First-principles data

With r²SCAN, we obtain for the barium oxide BaO in P4<sub>2</sub>/mnm a volume per atom of 27 Å³ per atom.

Calculations on Th2TiWN6 in R3 with HSE06 yield a B (HSE06) of 193 GPa, a shear modulus calculated with the HSE06 hybrid functional of 75 GPa and a HSE06 Young's modulus of 199 GPa.

Calculations on SnIrTeSe6 in P2/m with r²SCAN+rVV10 yield a crystallographic density D<sub>x</sub> of 6.90 g/cm^3, a formation energy with respect to competing phases of 40 meV per atom, a cohesive energy of 3.57 eV atom⁻¹ and a total density of states (TDOS) at E<sub>F</sub> of 0.41 per eV per atom.

With r²SCAN, we obtain for the silver aluminum iodide AgAlI<sub>4</sub> in I-4 a ΔE<sub>f</sub> of -0.7 eV atom⁻¹.

Calculations on wurtzite ZnTe in P6<sub>3</sub>mc with G0W0 from HSE06 yield a minimum direct energy gap E<sub>g</sub> from HSE06-based G₀W₀ of 2.81 eV and a minimum direct gap minus fundamental gap (G0W0 on HSE06) of 0.00 eV. Experimentally, ZnTe (P63mc) has a band gap of 2.3 eV (nanostructure, micro-photoluminescence of single nanowires at room temperature).

With r²SCAN+U, we obtain for Ca1 Cu3 O12 Sn1 Tc3 in Pmmn an energy gain ΔE of the lowest spin order identified, collinear or noncollinear, vs. the candidate's own order of 12.5 meV per magnetic atom, a stabilisation energy of non-collinear magnetic order at fixed crystal structure of 15.7 meV per magnetic atom, a relative spin angle θ for the closest neighbors that are not collinear of 121 degrees, an E(lowest collinear) − E(noncollinear) of 12.5 meV per magnetic atom, an energy lowering from the most stable planar or collinear to a non-coplanar spin structure of 0.0 meV per magnetic atom and a stabilisation of the most favourable collinear or non-collinear magnetic structure with respect to FM of 184 meV per magnetic atom.

With r²SCAN+rVV10, we obtain for the iron gold telluride FeAuTe<sub>2</sub> in I-42d a crystallographic density D<sub>x</sub> of 7.49 g/cm^3, a formation energy with respect to competing phases of 118 meV per atom and a cohesive energy of 3.41 eV atom⁻¹.

With r²SCAN+rVV10, we obtain for CrHfTiO7 in R-3m a volume per atom of 14 Å³ per atom.

With r²SCAN, we obtain for Fe<sub>2</sub>Ni<sub>2</sub>Ir intermetallic in I4/mmm a computed E<sub>gap</sub> of 0.0 eV.

With r²SCAN+U+rVV10, we obtain for the nickel cobalt tin oxide NiCo<sub>2</sub>SnO<sub>6</sub> in R3 a volume per atom of 10 Å³ per atom.

Calculations on BaSrCu2S3 in P212121 with HSE06 yield a magnetization M of 0.0 Bohr magnetons per atom.

With r²SCAN, we obtain for the lithium carbide Li<sub>2</sub>C<sub>2</sub> in Immm a magnetization M of 0.0 Bohr magnetons per atom.

With PBEsol, we obtain for the nickel palladium selenide NiPd<sub>4</sub>Se in Cmmm a crystallographic density D<sub>x</sub> of 10.35 g/cm^3, a formation energy with respect to competing phases of 88 meV per atom and a total density of states (TDOS) at E<sub>F</sub> of 1.15 per eV per atom.

With r²SCAN+rVV10, we obtain for B1 Se1 in P6<sub>3</sub>/mmc (no spin) a ΔE<sub>f</sub> of -0.2 eV atom⁻¹.

With r²SCAN, we obtain for the manganese ruthenium copper arsenide MnRuCu<sub>3</sub>As in Pm (remark: the magnetic order is undecided) a magnetization M of 0.7 Bohr magnetons per atom.

With r²SCAN, we obtain for Al1 B4 C4 Li1 in P6<sub>3</sub>mc a volume per atom of 9 Å³ per atom.